DFT results

Q: What does DFT-LDA give for monoclinic MnZnSe₂ (space group C2/m) (-1% (001) biaxial strain)?
A: The magnetization M is 0.00 Bohr magnetons per atom.

Q: What does SevenNet-l3i5 (machine-learned potential) give for cubic InC (space group Fm3̄m) (with the lattice vectors of InN)?
A: The bulk modulus B_0 is 205 GPa.

Q: What does GLLB-SC give for Li2CuTeS3I (space group Cm)?
A: The m_h* (harmonic average over directions) is 0.682 m0.

Task: estimate the r2SCAN meta-GGA result for orthorhombic ordered SnS₀.₅Se₀.₅ (space group Amm2).
Answer: calculated E_gap 0.65 eV

Q: What does DFT (PBE) give for CoNiCu (space group C2) (-4.5% biaxial strain in the (010) plane)?
A: The magnetization M is 0.73 Bohr magnetons per atom.

Task: estimate the PET-OMAD-S+D3(BJ) (machine-learned potential) result for tetragonal ordered Si₂.₅Ge₀.₅C₂ (space group I4̄).
Answer: bulk modulus B_0 182 GPa

Q: What does DFT-LDA give for orthorhombic Mg₃SeTe₂ (space group C222)?
A: The calculated E_gap is 1.01 eV.

Q: What does rev-vdW-DF2 give for hexagonal boron phosphide (space group P6̄m2) (remark: without LO-TO splitting)?
A: The highest optical phonon frequency at Γ is 966 cm-1.
In the lab, BP (zinc blende, F-43m) shows a highest zone-centre phonon of 794 cm⁻¹ (300 K, Raman scattering).

Q: What does PBE+D3(BJ) give for TaPtTe4 (space group P2/m)?
A: The cell volume per atom is 26.0 A^3/atom.

Task: estimate the DFT (PBEsol) result for K2ClBr (space group R-3m) (+0.75% biaxial strain in the (0001) plane).
Answer: lattice parameter a 4.537 Å, lattice parameter c 21.94 Å, density 2.465 g/cc, ⟨d_NN⟩ 3.170 Å, minimum distance from Br to its nearest neighbors 3.246 Å and maximum first-shell Br–neighbour separation r_max 3.246 Å

Q: What does DFT (PBE) give for tetragonal HfZr₂N₃ (space group I4/mmm) (remark: doubtful: it includes the strain energy of another functional's geometry)?
A: The total energy with respect to the Cmcm-ordered phase is -3.358 meV atom⁻¹.

Task: estimate the AM05 result for cubic AuZn₃ (space group Pm3̄m) (remark: doubtful).
Answer: N(E) within ~0.2 eV of E_F 0.243 states/eV per atom

Q: What does DFT (PBEsol) give for hexagonal HfNbN₂ (space group P6̄m2) (remark: doubtful)?
A: The average electron speed at the Fermi level is 4.705 10⁵ m/s.

Task: estimate the PET-OMat-S (machine-learned potential) result for PdIn2Cu3Sn2 (space group Pm).
Answer: E_f -0.04 eV atom⁻¹

Task: estimate the DFT (PBE) result for trigonal ordered AlP₀.₅Sb₀.₅ (space group P3m1).
Answer: E_f -0.30 eV atom⁻¹

Task: estimate the DFT (PBEsol) result for rhombohedral Pb₄SnTe₅ (space group R3̄m) (remark: doubtful).
Answer: electron effective mass 0.12 m0